Simulation summary

DD-r2SCANH gives Al4As3Sb (Pmm2) (biaxially strained by -0.5% in the (001) plane) a computed min. direct gap of 1.645 eV.

DFT-LDA predicts that KBiSSe (R3m) has a computed min. direct gap of 1.522 eV.

M08-SO predicts that Na3GaP2O8 (C2/m) (in the unit cell of Na3InP2O8) has a computed min. direct gap of 9.043 eV.

HISS predicts that Ba4SnSiO8 (Pm) has a computed min. direct gap of 5.794 eV.

As measured, unstrained TaNO (C2/m) has a smallest direct gap of 2.59 eV (powder, optical). r2SCAN+SOC predicts that TaNO (C2/m) ((100) in-plane biaxial strain of +2.4%, no out-of-plane cell relaxation) has a computed min. direct gap of 2.620 eV.

HISS+SOC predicts that calcium metaborate (Cccm) has a computed min. direct gap of 8.374 eV.

PBEsol+D3 predicts that chlorine trifluoride (Cmc2_1) has a computed min. direct gap of 2.344 eV.

PBEsol+D3 predicts that K4H2ClBr (P2/m) (biaxially strained by +3% in the (001) plane) has a computed min. direct gap of 3.752 eV.

rVV10 predicts that Hf2SnSSe5 (P3m1) has a computed min. direct gap of 0.912 eV.

HSE gives AgAu2AsS4 (I-42m) a computed min. direct gap of 0.305 eV.

GFN1-xTB (tight binding) gives SiGe (P-6m2) (+1% biaxial strain in the (0001) plane, other dimensions held) a computed min. direct gap of 1.067 eV.

DD-RSH-CAM gives SrCaTe2 (R-3m) a computed min. direct gap of 3.659 eV.